formula  symmetry  expt.  functional  V/N [A^3/atom]
InGaWO6  P-31c  -  r2SCAN  11
LiCuFeO4  Imma  -  r2SCAN+U  10
cesium uranium niobium oxide CsUNb2O8  P-3m1  -  r2SCAN+U  22
IrPt$_{4}$  No. 87  -  r2SCAN  15
Ba$_{2}$FeTe$_{3}$  No. 62  -  r2SCAN+rVV10  35
Y$_{5}$Rh$_{4}$Sn  No. 123  -  r2SCAN  21
plumbous oxide  No. 31  PbO (P4/nmm): volume = 19.83 Å³/atom (295 K, diffraction)  r2SCAN+rVV10  19
Sc$_{10}$Al$_{3}$Sb$_{3}$  No. 189  -  r2SCAN  22
NaLi$_{2}$LaCl$_{6}$  No. 146  -  r2SCAN  24
TlMnPuCl$_{6}$  No. 163  -  r2SCAN+U  32
AcZnIO$_{6}$  No. 149  -  r2SCAN  14
TlPb$_{2}$IrO$_{8}$  No. 65  -  r2SCAN  13
Mn$_{6}$AlGe  No. 123  -  r2SCAN  14
CaAlNbO$_{5}$  No. 15  -  r2SCAN  13
Ni$_{4}$Al  No. 87  -  r2SCAN  11
C10H4O9Sr2  C2/c  -  r2SCAN+rVV10  11
Y3Pd3Al  Cmcm  -  r2SCAN  22
Na$_{4}$CuPd$_{3}$O$_{8}$  No. 12  -  r2SCAN  12
La$_{5}$Zn$_{3}$  No. 140  -  r2SCAN  29
BaCaAs2O7  P-1  -  r2SCAN  15
GaH$_{2}$P$_{3}$O$_{10}$  No. 14  volume = 11.26 Å³/atom (diffraction)  r2SCAN  11
YAs$_{3}$S$_{6}$  No. 11  -  r2SCAN+rVV10  22
Al$_{2}$SbP  No. 115  -  r2SCAN+rVV10  24
WFe$_{3}$Pd$_{12}$  No. 123  -  r2SCAN  15